formula & symmetry & functional & remark & bulk modulus [GPa] & experiment \\
\hline
Nb4TaC5 & I4/m & r2SCAN & - & 317 & - \\
La$_2$AlSi$_2$ & Immm & r2SCAN & - & 73 & - \\
ScPtPd$_2$ & P4/mmm & HSE06 & - & 172 & - \\
Lu$_3$Rh$_2$Pt & P4/mmm & PET-OMAD-S (machine-learned potential) & - & 127 & - \\
full-Heusler MnNi$_2$Sb & - & PET-OMat-S (machine-learned potential) & - & 130 & - \\
Ta & Fd-3m & r2SCAN & - & 203 & Ta (bcc, Im-3m): bulk modulus 194 GPa (ultrasonic measurement) \\
ScIn$_2$Se$_4$ & Imma & SevenNet-l3i5 (machine-learned potential) & - & 44 & - \\
Fe2PtPd & Pmmm & PET-OMat-S (machine-learned potential) & - & 43 & - \\
V$_5$WRu$_4$ & P4/mmm & PBEsol & - & 273 & - \\
KBiHf2O6 & R3 & r2SCAN & doubtful: two programs disagree under PBEsol & 114 & - \\
CdAuF5 & P-1 & PBEsol & - & 23 & - \\
CsRbPdSi$_2$ & P3m1 & LDA & - & 22 & - \\